Computed values

We ran revPBE on the (100) surface of Li3GaAl2O6 [C2/m] (13.0 Å film) and found that its IP is 4.8 eV.
We ran PBE+D3(BJ) on an isolated sheet of InGaTe2 [P6_3mc, #186] (1-layer slab) (remark: doubtful) and found that its IP is 5.3 eV.
When an isolated sheet of AlGa3N4 is calculated with DFT-HSE06, the IP is 6.0 eV.
We ran DFT-r2SCAN on the (010) surface of Nb2AsP [Pc] (14.3 Å film) and found that its IP is 4.0 eV.
When the (11-20) surface of InGaP2 [P3m1] (8.0 Å film) is calculated with DFT-PBEsol, the IP is 5.4 eV.
When the (110) surface of zinc-blende GaSb [F-43m] (4.3 Å film) is calculated with DFT-HSE06, the IP is 5.2 eV. As measured, it has an ionisation energy of 4.91 eV ((110) face).
When Al3AsSb2 (010) [Imm2, #44] (6.3-Å-thick slab) is calculated with DFT-PBEsol, the IP is 5.1 eV.
We ran WC on tellurium-I (0001) (6.0-Å-thick slab) and found that its IP is 5.4 eV. In experiments on Te (P3121), the ionisation energy is 4.9 eV (photoemission threshold).
We ran HSE06@PBE on an isolated sheet of gallium(II) sulfide and found that its IP is 6.8 eV.
We ran DFT-PBE on GeSi3 (110) [Pmn2_1, #31] (10.4 Å thick hydrogen-passivated film) and found that its IP is 4.9 eV.
When TaNbO5 (010) [P2_1/m, #11] (9.6-Å-thick slab) is calculated with DFT-PBE, the IP is 6.2 eV.
We ran HSE06@PBE on a (110) film of KNaH2 (about 10 Å thick ({100} on the underlying cubic axes), with Rb for the outermost K) and found that its IP is 3.8 eV.
When CuPt-ordered Ga2PAs (11-20) (9.7-Å-thick slab) is calculated with DFT-PBE, the IP is 5.1 eV.
When hexagonal cadmium telluride (10-10) (4.0-Å-thick slab) is calculated with HSE06@PBE, the IP is 5.7 eV. Experimentally, CdTe (phase not stated) has an ionisation energy of 5.78 eV (p-type, quoted as hole affinity).
When a sheet of Bi2S3 [R-3m] (3 layers) is calculated with HSE06@PBE, the IP is 6.5 eV.
When the (11-20) surface of InAlPAs [R3m] (6.1 Å film) is calculated with DFT-r2SCAN, the IP is 5.5 eV.
We ran DFT-PBEsol on a (110) film of InP (about 8 Å thick) and found that its IP is 5.3 eV.
We ran DFT-PBE on an isolated sheet of germanium monosulfide and found that its IP is 5.0 eV.
When Cd2HgS2Se (11-20) [P3m1, #156] (6.4-Å-thick slab) is calculated with RPBE, the IP is 5.5 eV.
When an isolated sheet of MgZnI4 [P2/m, #10] (1-layer slab) is calculated with DFT (LDA), the IP is 6.4 eV.
We ran HSE06@PBE on the (110) surface of zinc-blende GaP [F-43m] (5.8 Å film) and found that its IP is 5.8 eV. In the lab, it shows an ionisation energy of 6.01 eV ((110) face).
When ScGaZnO4 (11-20) [R3m, #160] (4.9-Å-thick slab) is calculated with DFT-r2SCAN, the IP is 6.0 eV.
We ran DFT-PBE on the (010) surface of Cs4PdNiSb4 [C2/m] (7.6 Å film) (remark: doubtful: the cells may differ in a second way, such as a distortion that only some of them made, so their differences needn't come from the stated change) and found that its IP is 2.3 eV.
When tetragonal silver gallium sulfide (110) (14.0-Å-thick slab) is calculated with r2SCAN+D4, the IP is 6.2 eV.
We ran DFT-HSE06 on an isolated sheet of antimony telluride [R-3m, #166] (2-layer) and found that its IP is 4.8 eV.
When Pb2STe (11-20) [P3m1, #156] (6.5-Å-thick slab) is calculated with HSE06@PBE, the IP is 4.9 eV.
When Hg2STe (11-20) [R3m, #160] (4.4-Å-thick slab) is calculated with DFT-PBE, the IP is 5.2 eV.
When AgCuAs2S2 (100) [Pmn2_1, #31] (3.9-Å-thick slab) is calculated with DFT (LDA), the IP is 5.2 eV.
We ran PBE+D3(BJ) on Li2HCl (10-10) [R-3m, #166] (6.7-Å-thick slab) and found that its IP is 4.5 eV.
We ran DFT-HSE06 on hafnium titanate (001) [P2/c, #13] (5.1-Å-thick slab) and found that its IP is 7.1 eV.
When Zn4S3Te (11-20) [P3m1, #156] (5.9-Å-thick slab) is calculated with DFT-r2SCAN, the IP is 5.9 eV.
When the (100) surface of CaFe2PAs [I4mm] (3.9 Å film) is calculated with DFT-PBE (remark: doubtful), the IP is 4.7 eV.